Crystal & Space group & Case & Theory & Remark & Result & experiment \\
\hline
I$_4$PbSn & R$\bar{3}$m & +0.5% (0001) biaxial strain & optB88-vdW & - & hole effective mass m$_h$* harmonically averaged over directions 0.860 m_0; strain-induced change in total energy 0.176 meV per atom; average in-plane normal stress (+ tensile, − compressive) 0.130 GPa & - \\
NbPdS$_6$Ta & - & freestanding sheet, +1% in-plane biaxial strain & optB86b-vdW & - & calculated bandgap 0.00 eV & - \\
TaVO5 & Cmmm & at 6 GPa & PBEsol & - & cell volume per atom 16.4 Å3/atom & TaVO5 (Pnma) at ambient pressure: volume = 16.19 Å³/atom (diffraction) \\
GaN & - & under uniaxial strain of -2% in the [0001] direction & PBEsol & - & unit-cell parameter a 3.195 angstrom; c-axis length 5.080 angstrom; crystallographic density D$_x$ 6.194 g/cm3; mean NN distance 1.935 angstrom; minimum first-shell coordination distance d$_{min}$ of Ga 1.935 angstrom; longest center-to-vertex distance in the Ga coordination polyhedron 1.941 angstrom & unstrained GaN (hexagonal, P63mc): a = 3.19, c = 5.19 Å; unstrained GaN (wurtzite, P63mc): density = 6.1 g/cm³ (300 K) \\
BrCrO & - & freestanding sheet & r2SCAN & - & largest local spin magnetic moment μ$_{spin}$ 2.453 Bohr magnetons & - \\
TiWCN & Cm & - & PBEsol & - & crystallographic density D$_x$ 10.81 g/cm3; mean NN distance 2.103 angstrom; unit-cell parameter a 13.27 angstrom; unit cell dimension b 3.024 angstrom; c-axis length 6.077 angstrom; β (conventional cell) 102.9 degrees & - \\
CrBr3 & - & sheet, +1% biaxial strain in its plane & PBE & - & VBM depth below vacuum 6.33 eV & - \\
CoCu$_3$ & Cmmm & -1.5% (001) biaxial strain & PBEsol & - & longest center-to-vertex distance in the Cu coordination polyhedron 2.490 angstrom; strain component in the direction normal to (001) 1.143 % & - \\
AlGa$_2$Sb$_3$ & P3m1 & - & r2SCAN & - & C$_{33}$ 110.3 GPa; C$_{44}$ 29.57 GPa; isotropic Poisson ratio (VRH) 0.240; calculated Vickers hardness (empirical relation) 5.046 GPa; longitudinal wave speed c$_L$ in a polycrystal 4.399 km/s; speed of sound (shear waves, polycrystal) 2.572 km/s & - \\
AlBa$_2$O$_6$Ta & P4/mmm & -1% (100) biaxial strain & PBEsol & - & cell volume per atom 12.6 Å3/atom & - \\
As$_2$In$_4$NP & P1 & Cm ordering, 54% unlike pairs & AM05 & - & relative energy taking the Cm atomic ordering with 46% unlike-species pairs as zero -17.91 meV per atom & - \\
GaN$_3$Sc$_2$ & C2/m & under uniaxial strain of -2% in the [100] direction & PBE & - & unit-cell parameter a 15.86 angstrom; unit cell dimension b 3.143 angstrom; c-axis length 5.488 angstrom; crystallographic density D$_x$ 5.129 g/cm3; mean NN distance 2.170 angstrom; minimum first-shell coordination distance d$_{min}$ of Ga 2.121 angstrom & - \\
Co$_2$Hg$_9$K & P6/mmm & - & PBE & - & net magnetization 0.20 μB/atom & - \\
Bi$_3$Ge$_4$SbTe$_{10}$ & Pm & - & PET-MAD-S 1.6 (machine-learned potential) & - & formation energy per atom -0.10 eV atom⁻¹ & - \\
zinc-blende HgSe & - & +2.4% (111) biaxial strain & PBE & - & unit-cell parameter a 6.323 angstrom; crystallographic density D$_x$ 7.353 g/cm3; mean NN distance 2.718 angstrom; minimum first-shell coordination distance d$_{min}$ of Hg 2.718 angstrom; longest center-to-vertex distance in the Hg coordination polyhedron 2.746 angstrom; strain component in the direction normal to (111) -1.844 % & unstrained HgSe (cubic, F-43m): a = 6.084 Å; unstrained HgSe (tiemannite, F-43m): density = 8.26 g/cm³ (given as specific gravity of mineral) \\
Hg$_3$MgO$_6$Zn$_2$ & P3m1 & - & r2SCAN+rVV10 & - & formation energy per atom -1.12 eV atom⁻¹ & - \\
InN$_6$Sc$_4$Y & Cm & - & PET-OMat-S (machine-learned potential) & - & formation energy per atom -1.53 eV atom⁻¹ & - \\
B20 CoSi & P2$_1$3 & under uniaxial strain of -1% in the [001] direction & MACE-MPA-0 (machine-learned potential) & - & lowest zone-centre optic mode frequency (negative when imaginary) 178.1 1/cm & - \\
C$_5$PbSi$_4$ & R3m & -1.2% (0001) biaxial strain & RPBE & - & calculated smallest direct gap 0.757 eV & - \\
MoReS$_8$Sn$_2$ & P3m1 & -1% (0001) biaxial strain & PBE & - & average DOS within approximately ±0.4 eV of the Fermi level 0.242 states/eV per atom & - \\
CdMgO$_8$W$_2$ & P2 & under uniaxial strain of +3.6% in the [001] direction & PBEsol & - & electron band mass 3.12 m_0 & - \\
I$_2$NiO$_8$ & - & freestanding sheet & PBE & - & VBM depth below vacuum 7.83 eV & - \\
Ga2SeS & P3m1 & - & PBE+D3(BJ) & - & formation energy per atom -0.63 eV atom⁻¹ & - \\
AsNi$_6$P$_3$Sc & P$\bar{6}$m2 & under uniaxial strain of +1.2% in the [0001] direction & PBEsol & - & average DOS within approximately ±0.4 eV of the Fermi level 0.562 states/eV per atom & - \\
Ga$_7$InSSe$_7$ & P3m1 & - & PBE+D3(BJ) & - & formation energy per atom -0.57 eV atom⁻¹ & - \\
CrS$_2$Se$_2$Ta & P3m1 & +1.5% (0001) biaxial strain & r2SCAN+rVV10 & - & average DOS within approximately ±0.2 eV of the Fermi level 0.554 states/eV per atom; strain-induced change in total energy 6.062 meV per atom; average in-plane normal stress (+ tensile, − compressive) 3.303 GPa & - \\
FeMnO$_4$V & C2/c & - & PBE+U & - & formation energy per atom -2.08 eV atom⁻¹ & - \\
IrNi$_3$Si$_8$ & R$\bar{3}$m & -1.2% (0001) biaxial strain & PET-MAD-S 1.6 (machine-learned potential) & - & cell volume per atom 13.3 Å3/atom & - \\
Al$_2$NP & P$\bar{6}$m2 & - & LDA & without LO-TO splitting & highest Γ-point phonon frequency 724 1/cm & - \\
Ta2Nb3C5 & C2/m & - & MACE-MPA-0 (machine-learned potential) & - & formation energy per atom -0.59 eV atom⁻¹ & - \\
As$_2$CaCdCo & I$\bar{4}$m2 & - & PBE & - & calculated bandgap 0.00 eV & - \\
BiLi$_3$ & P6$_3$/mmc & under uniaxial strain of -1.6% in the [0001] direction & PBE & doubtful & mean clamped-ion dielectric constant 10.14; zero-frequency electronic refractive index (directional average) 3.184 & - \\